{"formula": "BaCaHf2O6", "sg": "P4/mmm", "xc": "DFT-PBE", "remark": "doubtful: it includes the strain energy of another functional's geometry", "formation energy from the elements [eV/atom]": -3.28}
{"formula": "Ge₂InSb₃Se₈", "sg": "C222, No. 21", "xc": "SCAN", "remark": "doubtful: it includes the strain energy of another functional's geometry", "formation energy from the elements [eV/atom]": -0.18}
{"formula": "ZnPbSeTe", "sg": "R3m, No. 160", "xc": "DFT-r2SCAN", "remark": "doubtful: it includes the strain energy of another functional's geometry", "formation energy from the elements [eV/atom]": -0.45}
{"formula": "TaHf2VC2", "sg": "Cm", "xc": "PET-OMAD-S (machine-learned potential)", "formation energy from the elements [eV/atom]": -0.59}
{"formula": "WMo3S8", "sg": "Pmm2", "xc": "DFT-r2SCAN", "remark": "doubtful: it includes the strain energy of another functional's geometry", "formation energy from the elements [eV/atom]": -0.97}
{"formula": "Ru₄Nb₂TaTi", "sg": "Amm2, No. 38", "xc": "PET-OMat-S (machine-learned potential)", "formation energy from the elements [eV/atom]": -0.35}
{"formula": "GaIn₃Te₂Se₂", "sg": "P3m1, No. 156", "xc": "DFT (LDA)", "remark": "doubtful: it includes the strain energy of another functional's geometry", "formation energy from the elements [eV/atom]": -0.34}
{"formula": "CdGePSb", "sg": "R3m, No. 160", "xc": "DFT-PBEsol", "formation energy from the elements [eV/atom]": 0.21}
{"formula": "CuInO", "sg": "Cmme, No. 67", "xc": "revPBE", "formation energy from the elements [eV/atom]": -0.42}
{"formula": "Ni₄CoZr₃Si₄", "sg": "Pm, No. 6", "xc": "DFT-PBE", "remark": "doubtful: it includes the strain energy of another functional's geometry", "formation energy from the elements [eV/atom]": -0.74}
{"formula": "AgK₅Te₃", "sg": "P6̄2m, No. 189", "xc": "DFT-r2SCAN", "formation energy from the elements [eV/atom]": -0.95}
{"formula": "WNbS₂Se₂", "sg": "P3m1, No. 156", "xc": "DFT (LDA)", "remark": "doubtful: it includes the strain energy of another functional's geometry", "formation energy from the elements [eV/atom]": -0.93}
{"formula": "Bi₃SbS₆", "sg": "R3m, No. 160", "xc": "PET-MAD-S 1.6+D3(BJ) (machine-learned potential)", "formation energy from the elements [eV/atom]": -0.46}
{"formula": "MgCuF4", "sg": "Cmmm", "xc": "SevenNet-l3i5 (machine-learned potential)", "formation energy from the elements [eV/atom]": -2.53}
{"formula": "Er5Co6In11", "sg": "Cmmm", "xc": "DFT-PBE", "formation energy from the elements [eV/atom]": -0.26}
{"formula": "Cd₃HgS₂Se₂", "sg": "Pmm2, No. 25", "xc": "DFT (LDA)", "remark": "doubtful: it includes the strain energy of another functional's geometry", "formation energy from the elements [eV/atom]": -0.50}
{"formula": "ZrPtGe", "sg": "F-43m", "xc": "PET-MAD-S 1.6 (machine-learned potential)", "formation energy from the elements [eV/atom]": -1.10}
{"formula": "ordered Ta₀.₇₅Nb₀.₂₅C", "sg": "Pm3̄m, No. 221", "xc": "AM05", "formation energy from the elements [eV/atom]": -0.68}
{"formula": "HfSiO₄", "sg": "Ima2, No. 46", "expt.": "HfSiO4 (I41/amd): formation enthalpy = -2050 kJ/mol (powder, 298 K, drop solution calorimetry)", "xc": "MACE-MPA-0 (machine-learned potential)", "formation energy from the elements [eV/atom]": -3.15}
{"formula": "CsCl-type RbBr", "sg": "Pm3̄m, No. 221", "expt.": "RbBr (cubic, Fm-3m): formation enthalpy = -394.6 kJ/mol (298 K)", "xc": "DFT-PBEsol", "formation energy from the elements [eV/atom]": -1.83}
{"formula": "TaNbN2", "sg": "P3m1", "xc": "DFT-PBE", "formation energy from the elements [eV/atom]": -0.78}
{"formula": "Zr₂SiGeO₈", "sg": "I4̄, No. 82", "xc": "DFT-r2SCAN", "remark": "doubtful: it includes the strain energy of another functional's geometry", "formation energy from the elements [eV/atom]": -3.11}
{"formula": "ZrTa4C5", "sg": "C2/m", "xc": "DFT-PBE", "formation energy from the elements [eV/atom]": -0.72}
{"formula": "TaVC2", "sg": "P63mc", "xc": "DFT-PBEsol", "formation energy from the elements [eV/atom]": -0.06}
{"formula": "ScAgC2", "sg": "P4/nmm", "xc": "DFT-PBE", "formation energy from the elements [eV/atom]": 0.16}
{"formula": "In₆As₅N", "sg": "P31m, No. 157", "xc": "DFT-r2SCAN", "formation energy from the elements [eV/atom]": -0.29}
{"formula": "FeRuBi₂O₆", "sg": "R3, No. 146", "xc": "RPBE", "remark": "not the ground state; doubtful: it includes the strain energy of another functional's geometry", "formation energy from the elements [eV/atom]": -0.88}
{"formula": "TaLaBa₂O₆", "sg": "Pmm2, No. 25", "xc": "DFT (LDA)", "remark": "doubtful: it includes the strain energy of another functional's geometry", "formation energy from the elements [eV/atom]": -3.26}
{"formula": "ordered CdS₀.₅Se₀.₅", "sg": "R3̄m, No. 166", "xc": "SevenNet-0 (machine-learned potential)", "formation energy from the elements [eV/atom]": -0.49}
{"formula": "SnSi₁₁", "sg": "Cm, No. 8", "xc": "DFT-PBEsol", "formation energy from the elements [eV/atom]": 0.06}
{"formula": "ordered CdSe₀.₅Te₀.₅", "sg": "P3m1, No. 156", "xc": "r2SCAN+rVV10+SOC", "formation energy from the elements [eV/atom]": -0.59}
{"formula": "Au₇TlO₄", "sg": "C2/m, No. 12", "xc": "DFT-PBE", "formation energy from the elements [eV/atom]": -0.05}